Formula & Space group & System & Method & Remark & Result & expt. \\
\hline
Fe-Ni compound Fe$_3$Ni$_2$ & P4/mmm, no. 123 & - & DFT-HSE06 & doubtful: it relaxed to a cell whose proportions differ from the given one's by over 8% & D(E) averaged from about 0.2 eV below to about 0.2 eV above E$_F$ 0.276 states/eV per atom; spin polarisation near the Fermi level -17.70 %; largest local magnetic moment (spin contribution) 3.452 Bohr magnetons & Fe0.6Ni0.4 (alloy, Fm-3m): ordered moment = 2.44 μB (polycrystal, for Fe, 298 K, disordered, neutron scattering) \\
LaCmBr$_3$Cl$_3$ & P-6, no. 174 & +3% strain applied along the [11-20] axis & DFT-PBEsol & - & c lattice constant 4.232 Å; crystallographic density D$_x$ 5.563 g cm⁻³; average nearest-neighbor distance 2.930 Å; shortest La nearest-neighbour distance 2.884 Å; maximum first-shell bond length around lanthanum 3.180 Å; mean strain normal to the load axis -0.748 % & - \\
ordered CdS$_{0.25}$Te$_{0.75}$ & P3m1, no. 156 & - & CAM-B3LYP & - & calculated energy band gap 3.54 eV & - \\
rubidium niobium oxide Rb$_3$NbO$_8$ & I-42m, no. 121 & - & GW (G0W0@HSE06) & - & calculated E$_g$ (direct) 6.458 eV & - \\
copper niobium oxide CuNbO$_3$ & C2/m, no. 12 & - & B3LYP & - & calculated energy band gap 2.63 eV & band gap = 2.0 eV (approximate value) \\
manganese copper cobalt selenide Mn$_2$CuCoSe$_4$ & P-42m, no. 111 & - & LDA+SOC & doubtful & calculated energy band gap 0.00 eV & - \\
lead aluminum niobium oxide Pb$_2$AlNbO$_6$ & Fm-3m, no. 225 & +1.2% strain applied along the [110] axis & DD-RSH-CAM & - & calculated energy band gap 4.44 eV & - \\
tungsten lead oxide WPbO$_4$ & P2$_1$3, no. 198 & - & AM05 & - & electron band mass 3.00 m₀ & - \\
lead tetrafluoride & I-43m, no. 217 & under 2 GPa & CHGNet 0.3.0+D3(BJ) (machine-learned potential) & - & atomic volume 13.5 Å^3/atom & PbF4 (I4/mmm) at ambient pressure: volume = 14.48 Å³/atom (diffraction) \\
Sb$_2$AsTe & R-3m, no. 166 & - & DFT-PBEsol & - & D(E) averaged from about 0.4 eV below to about 0.4 eV above E$_F$ 0.551 states/eV per atom & - \\
hafnium titanium vanadium selenide HfTiVSe$_6$ & Cm, no. 8 & +3% [010] uniaxial strain, lateral dimensions fixed & r²SCAN+D3(BJ) & - & average nearest-neighbor distance 2.550 Å; shortest Hf nearest-neighbour distance 2.616 Å; maximum first-shell bond length around hafnium 2.663 Å & - \\
vanadium tin sulfide VSn$_2$S$_6$ & R-3, no. 148 & - & DFT-HSE06 & - & calculated energy band gap 0.00 eV & - \\